Within HSE, rhombohedral Al<sub>2</sub>InBP<sub>4</sub> [R3m] is found to have a calculated E<sub>g</sub> (direct) of 1.053 eV.
Si7C3Ge4 [R3m] (-2% biaxial strain in the (0001) plane) was studied in GGA-PBE, where its out-of-plane strain ε<sub>⊥</sub> for the (0001) orientation equals 1.127 %.
Within PET-OMat-S (machine-learned potential), a nanosheet of AsP (under an in-plane biaxial strain of -0.75%) is found to have an E<sub>strained</sub> − E<sub>unstrained</sub> of 0.951 meV/atom and a mean in-plane 2D stress (positive = tensile) of -0.501 N/m.
Within GGA-PBE, 2H-silicon is found to have a cell volume per atom of 20.4 Å³/atom. Measurements on Si (Fd-3m) find a volume of 20.02 Å³/atom (300 K, diffraction).
Within GGA-PBEsol, trigonal WNb<sub>2</sub>CN<sub>2</sub> [P3m1] is found to have a cell volume per atom of 10.6 Å³/atom.
Within HSE06@PBE, a sheet of GaTe (-2% biaxial strain in its plane) is found to have an EA of 3.44 eV.
trigonal Sn<sub>2</sub>ZrSr<sub>3</sub>O<sub>9</sub> [P-3m1] was studied in SevenNet-0 (machine-learned potential), where its E<sub>form</sub> equals -2.57 eV per atom.
Within GGA-PBE, Cd3Al [P-6m2] is found to have a cell volume per atom of 21.2 Å³/atom.
trigonal NiPtCo [P3m1] was studied in MACE-MPA-0 (machine-learned potential), where its E<sub>form</sub> equals 0.00 eV per atom.
tetragonal CuGe<sub>2</sub>Sn<sub>3</sub>O<sub>6</sub> [P4mm] was studied in rSCAN, where its largest atomic spin magnetic moment equals 0.105 μB.
CrVO4-type PVO<sub>4</sub> [Cmcm] (opposite spins on successive (001) layers) was studied in GGA-PBEsol, where its largest atomic spin magnetic moment equals 1.755 μB and its total energy referenced to the ferromagnetically initialised calculation equals -36.39 meV per V atom. When PVO4 (Cmcm) is measured, the ordered moment is 0.8 μB (for V, 2 K, neutron powder diffraction).
Li6FeCl8 [Fm-3m] was studied in MACE-MPA-0 (machine-learned potential), where its bulk modulus B equals 32 GPa.
tetragonal Pd<sub>6</sub>FeMn [P4/mmm] ((001) plane strained biaxially by -0.75%) was studied in GGA-PBEsol, where its out-of-plane strain ε<sub>⊥</sub> for the (001) orientation equals 0.951 %.
monoclinic In<sub>2</sub>O<sub>3</sub> (indium oxide) [C2/m] was studied in SevenNet-0 (machine-learned potential), where its E<sub>form</sub> equals -1.53 eV per atom. In experiments on In2O3 (Ia-3), the formation enthalpy is -930.9 kJ/mol (298 K).
trigonal Pb<sub>3</sub>C<sub>2</sub>Ge [P3m1] (pressurized to 1 GPa) was studied in r²SCAN, where its cell volume per atom equals 22.4 Å³/atom.
monoclinic TaLi<sub>2</sub>SbO<sub>6</sub> [C2/m] was studied in LDA, where its mass density equals 5.984 g/cc, its mean nearest-neighbour distance equals 1.990 Å, its cell length a equals 5.036 Å, its b-axis lattice constant equals 9.450 Å, its c equals 9.923 Å and its lattice angle β of the conventional cell equals 104.1 degrees.
trigonal Al<sub>2</sub>LaGe<sub>2</sub> [P-3m1] was studied in PET-MAD-S 1.6 (machine-learned potential), where its cell volume per atom equals 22.4 Å³/atom. In experiments on it, the volume is 22.43 Å³/atom (diffraction).
hexagonal AlBN<sub>2</sub> [P-6m2] (pressurized to 0.5 GPa) was studied in PBE+D3(BJ), where its cell volume per atom equals 12.0 Å³/atom.
BN [Fm-3m] was studied in GGA-PBEsol, where its Poisson's ratio (Hill) equals 0.168. In experiments on BN (cubic, F-43m), the Poisson's ratio is 0.12.
Within rigid-ion Morse (force field), monoclinic SnSiO<sub>4</sub> [P2] ((100) plane strained biaxially by -2.4%) is found to have a cell volume per atom of 14.3 Å³/atom.
trigonal SnScGeSbSe<sub>5</sub> [P3m1] ((0001) plane strained biaxially by +2%) was studied in rVV10, where its m<sub>e</sub>* equals 0.32 m_0.
orthorhombic Ca<sub>2</sub>Sr<sub>2</sub>As<sub>2</sub>O [Cmm2] ((100) plane strained biaxially by +2%) was studied in GGA-PBEsol, where its calculated E<sub>g</sub> (direct) equals 1.281 eV.
ScSb2CoO6 [C2/c] was studied in PBE+U, where its cell volume per atom equals 13.4 Å³/atom.
HgZnAl6 [P4/mmm] (-2.4% biaxial strain in the (110) plane) was studied in r²SCAN, where its cell length a equals 4.061 Å, its c equals 7.913 Å, its mass density equals 5.451 g/cc, its mean nearest-neighbour distance equals 2.778 Å, its minimum first-shell distance around Zn equals 2.771 Å and its distance from zinc to the furthest atom in its first coordination sphere equals 2.941 Å.